1. monoclinic IrTe2S6 (No. 12), 193Ir Mössbauer resonance: r2SCAN+rVV10 QS(Ir) 0.95 mm/s, Ir-site Vzz 5.46 ×10²¹ V/m², (Vxx − Vyy)/Vzz at the Ir site 0.91
2. orthorhombic MgB4(100) on rhombohedral ZnTiO3(0001): r2SCAN+rVV10 dipole-induced potential shift at the interface -0.12 eV
3. orthorhombic CaB5O7F3 (No. 36), temp. 300 K: DFT-r2SCAN 4ph percentage of the scattering rate of heat-carrying modes 5, Wigner coherence term as a percentage of total κL 16
4. monoclinic RbTiVS4 (No. 8): r2SCAN+SOC magneto-crystalline anisotropy energy density K_MCA 0.0032 MJ/m³, anisotropy energy E_ani 0.0033 meV per magnetic atom
5. Pb2Ti3O8 (C2/m), Ti vacancy, site 4h at 0 0.26 0.5: DFT-HSE06 (-1/-2) double acceptor level above the valence band 0.51 eV, (-1/-2) double acceptor level below the conduction band 2.30 eV
6. monoclinic AuSn4Te2Se (No. 10), 197Au Mössbauer resonance: r2SCAN+rVV10 QS(Au) -1.11 mm/s, Au-site Vzz -10.5 ×10²¹ V/m², (Vxx − Vyy)/Vzz at the Au site 0.02
7. monoclinic LaBiS3 (No. 11): HSE06+SOC undoped thermopower at 600 K with ∇T along the direction of best electrical conduction -785 μV K⁻¹, 600 K undoped thermopower along the axis of second-highest σ -35 μV K⁻¹, intrinsic Seebeck coefficient along the least conductive principal axis at 600 K 170 μV K⁻¹
8. rhombohedral Ba3SrZn2W2O12 (No. 160), temp. 300 K: DFT-r2SCAN lattice thermal conductivity along the a axis within a single 100 nm grain 1.8 W m-1 K-1, lattice thermal conductivity along the b axis within a single 100 nm grain 1.8 W m-1 K-1, c-axis κph within one 100 nm crystallite 1.8 W m-1 K-1
9. Ti2Cu3–AlGaSb2(001) interface: r2SCAN with HSE06 band edges (remark: this method failed its lab check) n-type Schottky barrier height 0.02 eV, p-type Schottky barrier height 0.83 eV
10. monoclinic PtGeS3 (No. 12): HSE06+SOC intrinsic conductivity normalised by the relaxation time τ at 900 K 1.8e-05 ×10¹⁸ per Ω m s
11. FeIr3 (Pm-3m): r2SCAN+SOC mL(Fe) with spins along the c direction 0.107 Bohr magnetons, orbital moment of Fe for a-axis magnetisation 0.084 Bohr magnetons
12. tetragonal CuIn2PSe2 (No. 119), hole transport: HSE06+SOC absolute Seebeck coefficient S(T = 300 K) at doping level N = 1e+18 cm⁻³ 499 μV K⁻¹, absolute Seebeck coefficient S(T = 300 K) at doping level N = 1e+19 cm⁻³ 305 μV K⁻¹, absolute Seebeck coefficient S(T = 300 K) at doping level N = 1e+20 cm⁻³ 139 μV K⁻¹, absolute Seebeck coefficient S(T = 300 K) at doping level N = 1e+21 cm⁻³ 55 μV K⁻¹
13. hexagonal Ni7Pd (No. 187): r2SCAN+SOC magneto-crystalline anisotropy energy density K_MCA -1.89 MJ/m³, anisotropy energy E_ani -0.15 meV per magnetic atom
14. monoclinic Sb4O5Br2 (No. 14), CB electrons: r2SCAN+SOC (S²σ/τ)_max at T = 600 K subject to abs(S) ≥ 100 μV/K 19 ×10¹⁰ W/(m K² s)
15. KCr4VSe8 (P-1): DFT-r2SCAN formation energy from the elements -1.0 eV atom⁻¹
16. rhombohedral ordered Bi2Te1.5Se1.5 (No. 160), CB electrons: r2SCAN+SOC (remark: The undoped crystal's own electrons and holes change the coefficient by 10 μV/K or more up to 10¹⁹ per cm³ at 300 K, up to 10¹⁹ at 600 K and up to 10²⁰ at 900 K, and the second set's often at heavier doping and lower temperature too. Those values, of which some even have their sign reversed, hang on the gap, and on giving electrons and holes the same relaxation time. r2SCAN usually makes a gap too narrow. HSE06 gives these bands a gap of 0.17 eV) absolute Seebeck coefficient S(T = 900 K) at doping level N = 1e+18 cm⁻³ -5 μV K⁻¹, absolute Seebeck coefficient S(T = 900 K) at doping level N = 1e+19 cm⁻³ -28 μV K⁻¹
17. Cu2MgSiS4 (I-42m): GW (G0W0@r2SCAN) theoretical minimum direct band gap 3.13 eV, theoretical band gap including spin-orbit coupling 3.11 eV, theoretical minimum direct band gap with spin-orbit coupling 3.11 eV; vs observed: Cu2MgSiS4 (orthorhombic, Pmn21): band gap = 3.2 eV; Cu2MgSiS4 (Pmn21): band gap = 3.2 eV (powder, UV/Vis/NIR diffuse reflectance)
18. CaIrZn4 (Pmma), 193Ir Mössbauer spectrum: DFT-r2SCAN QS(Ir) -2.11 mm/s, Ir-site Vzz -13.6 ×10²¹ V/m², (Vxx − Vyy)/Vzz at the Ir site 0.19
19. Bi2Te3-type In2Te3, hole transport: HSE06+SOC highest power factor normalised by the relaxation time at 600 K 1.4 ×10¹⁰ W/(m K² s), highest power factor normalised by the relaxation time at 900 K 1.3 ×10¹⁰ W/(m K² s)
20. tetragonal Ni6RuPt (No. 123): DFT-r2SCAN Dsw 676 meV Å², exchange stiffness A 21 pJ/m
21. monoclinic Fe2IrPd2Pt2 (No. 12): DFT-r2SCAN Ir-site Vzz -2.76 ×10²¹ V/m², (Vxx − Vyy)/Vzz at the Ir site 0.65, magnitude of the Ir quadrupole coupling constant 54.4 MHz, max. NQR freq. (Ir) 29.0 MHz
22. orthorhombic NiRh2Ir2 (No. 71), 193Ir Mössbauer resonance: DFT-r2SCAN QS(Ir) -1.08 mm/s, Ir-site Vzz -6.73 ×10²¹ V/m², (Vxx − Vyy)/Vzz at the Ir site 0.51
23. monoclinic BaMnV2O8 (No. 12): r2SCAN+SOC magneto-crystalline anisotropy energy density K_MCA 0.015 MJ/m³, anisotropy energy E_ani 0.016 meV per magnetic atom
24. orthorhombic Hf2ZrFe4Si4 (No. 71): r2SCAN+SOC magneto-crystalline anisotropy energy density K_MCA 0.16 MJ/m³, anisotropy energy E_ani 0.039 meV per magnetic atom